Simulation summary

| Formula | Space group | System | measured | Method | Remark | Magnetic moment [μB per atom] |
|---|---|---|---|---|---|---|
| Cs2KVBr6 | Fm-3m | on the lattice of Cs2KVCl6 | - | MS2 | - | 0.20 |
| PbNiC2O6 | R-3m | at 5 GPa | - | LAK | - | 0.20 |
| Hf4FeIr3 | I4/mmm | - | - | optB88-vdW | - | 0.15 |
| KNi2IO6 | R3 | - | - | DFT-PBEsol | not the ground state; doubtful: the run may have ended in a false, metastable or unconverged electronic or spin state | 0.39 |
| FePt2Pd | Pmmm | - | - | DFT-PBEsol | - | 0.93 |
| ZrMn2Zn3 | P4/mmm | -1% biaxial strain in the (001) plane | - | DFT-r2SCAN | - | 0.00 |
| V2OH2F2 | C2/c | +2.4% shear strain between [010] and [001] | - | DFT-PBEsol | - | 0.57 |
| FeCo2Sn | P4/mmm | -0.8% biaxial strain in the (001) plane | FeCo2Sn (Fm-3m): saturation moment per atom = 1.295 μB (film, 5 K, magnetometry) | PBEsol+SOC | - | 1.27 |